DFT results

Hf3Ge3N8 [P-6] by PET-OMAD-S+D3(BJ) (machine-learned potential) → incompressibility 131 GPa
InAuPdSn [F-43m, #216] by RPBE → calculated energy gap 0.00 eV
LuLaRu$_{6}$Si$_{4}$ [P6/mmm, #191] by r2SCAN → volume 16.2 A^3/atom
Ga$_{2}$AsBi [P-4m2, #115], biaxially strained by -2.25% in the (110) plane by PBE → lowest zone-center optical phonon frequency (negative if imaginary) 41.43 cm-1
LiSrGaP$_{2}$ [I-4m2, #119], uniaxial strain ε = +1% along [110] by SevenNet-l3i5 (machine-learned potential) → lowest zone-center optical phonon frequency (negative if imaginary) 41.03 cm-1
NaSnSb [P4/nmm, #129] by PET-OMat-S (machine-learned potential) → volume 34.3 A^3/atom
Nb$_{2}$Se$_{2}$STe, isolated sheet, uniaxial ΔL/L$_{0}$ = -1% along the in-plane direction orthogonal to a shortest lattice vector by PBE → average DOS within approximately ±0.2 eV of the Fermi level 0.866 states/eV per atom, total energy per atom referenced to zero strain 0.955 meV per atom, uniaxial stress (tension positive) -0.794 N/m
Ge$_{2}$In$_{2}$S$_{5}$, isolated sheet by HSE06 → calculated min. direct gap 1.458 eV
Si$_{5}$C$_{3}$Ge$_{2}$ [I-4m2, #119] by PBEsol → volume 13.8 A^3/atom
Sr$_{2}$TiRuO$_{6}$ [I4/m, #87], biaxially strained by -0.8% in the (001) plane by PBEsol → cell parameter a 5.458 Å, lattice parameter c 7.834 Å, ρ$_{calc}$ 5.980 g/cm³, mean nearest-neighbour distance 2.077 Å, ε$_{⊥}$ (normal to the (001) plane) 0.601 %
Pd$_{3}$NiSi$_{8}$ [Pmmm, #47] by r2SCAN → average DOS within approximately ±0.4 eV of the Fermi level 0.292 states/eV per atom
Al$_{3}$PSb$_{2}$ [P3m1, #156] by PET-OMat-S (machine-learned potential) → volume 26.9 A^3/atom
alpha-trisilicon tetranitride [P31c, #159] by r2SCAN → calculated energy gap 5.30 eV [lab value: optical gap 5.6 eV (powder, diffuse reflectance edge)]
zinc(II) oxide, uniaxial ε_[1-100] = +1.6%, ε$_{⊥}$ = 0 by Tersoff (force field) → total energy per atom referenced to zero strain 1.916 meV per atom, axial stress under uniaxial loading (tensile positive) 3.168 GPa
InAlS$_{3}$ [Cm, #8] by PBE+D3(BJ) → ρ$_{calc}$ 3.834 g/cm³, mean nearest-neighbour distance 2.396 Å, cell parameter a 6.305 Å, b-axis length 3.666 Å, lattice parameter c 8.919 Å, angle between the a and c axes of the conventional cell 90.31 degrees
MgMn$_{3}$F$_{8}$ [Immm, #71] by PBE → net magnetic moment μ 0.42 μ_B/atom
GeSi$_{2}$N$_{4}$ [Pm, #6], uniaxial strain ε = -1.5% along [100] by GFN1-xTB (tight binding) → volume 11.7 A^3/atom
Ba$_{3}$P [P6$_{3}$/mcm, #193] by PBEsol → average DOS within approximately ±0.2 eV of the Fermi level 1.258 states/eV per atom
In3GaTe2S2 [P3m1], +1.5% biaxial strain in the (0001) plane, other dimensions held by r2SCAN+D3(BJ) → hole eff. mass (directional harmonic avg.) 0.328 m_e, total energy per atom referenced to zero strain 3.627 meV per atom, half-trace of the in-plane stress tensor (compression negative) 1.322 GPa
Sn2HfRuO6 [P4/mmm, #123] by MACE-MPA-0 (machine-learned potential) → enthalpy of formation -1.79 eV/atom
TiSnS$_{4}$ [P2/m, #10], under an applied pressure of 4 GPa by PBE+D3(BJ) → average DOS within approximately ±0.2 eV of the Fermi level 0.161 states/eV per atom
CdZn$_{2}$Te$_{3}$ [P6$_{3}$mc, #186] by PBE+D3(BJ) → enthalpy of formation -0.35 eV/atom
Sn2GeSi [Pmm2], -1% uniaxial strain along [001] by LDA → calculated energy gap 0.00 eV
BaCaSn$_{2}$O$_{6}$ [Imm2, #44] by PBE → volume 13.9 A^3/atom